First-principles data

pyrite-type PdSb2
functional: r²SCAN+rVV10
surface energy of the most stable facet and termination: 0.56 J m⁻²
WF of the most easily formed facet in its most stable termination: 4.63 eV

Sc5O (space group C2/c)
functional: r2SCAN meta-GGA
ρ_calc: 3.27 g cm⁻³
energy relative to the most stable decomposition products: 92 meV per atom
E_coh: 4.81 eV/atom
DOS at the Fermi level: 0.85 per eV per atom

V3CAs (space group No. 63), compare: mixture
functional: GGA-PBEsol
volume calculated with the PBEsol functional: 11.73 Å^3/atom
formation energy calculated with the PBEsol functional: -0.596 eV/atom
expt.: volume 12.21 Å³/atom (diffraction)

ZrHf3BN3 (space group No. 221)
functional: r2SCAN meta-GGA
mean atomic volume: 12.2 Å^3/atom

BaZnAsF (space group P4/nmm)
functional: r2SCAN meta-GGA
E_f: -2.12 eV/atom

Ga2BiS4 (space group No. 126)
functional: r²SCANh
mean atomic volume: 24.9 Å^3/atom

Sn2Cu2La (space group No. 129), (001) surface
functional: r2SCAN meta-GGA
remark: on the La side of (001)
r²SCAN barrier height E_b for dissociative chemisorption of gaseous CO2: 0.00 eV

SnMg2GeN4 (space group No. 31)
functional: HSE06 hybrid DFT
theoretical band-gap energy: 2.77 eV

CuAg2PS4 (space group No. 82), (110) surface
functional: r2SCAN meta-GGA
surface formation energy: 0.41 J m⁻²

CoFeB (space group No. 69), (131) surface
functional: r2SCAN meta-GGA
remark: on (131), O next to Co and Fe, H to B, Co and Fe
ΔE‡_diss(H2O*, r²SCAN): 0.81 eV
r²SCAN barrier height E_b for dissociative chemisorption of gaseous H2O: 0.17 eV
r2SCAN dissociative adsorption energy of H2O (adjacent fragments): -0.91 eV
energy of the H2O dissociation transition state with the r2SCAN functional: 0.173 eV

Ba2GeAs2 (space group No. 14), (22-1) surface
functional: r²SCAN+rVV10
surface formation energy: 0.62 J m⁻²

RuSi2 (space group No. 64), H_i center
functional: r2SCAN meta-GGA
volume change on inserting one H atom: 3.2 Å³
total magnetic moment of the cell with one extra H atom relative to the pristine cell: 0.00 μ_B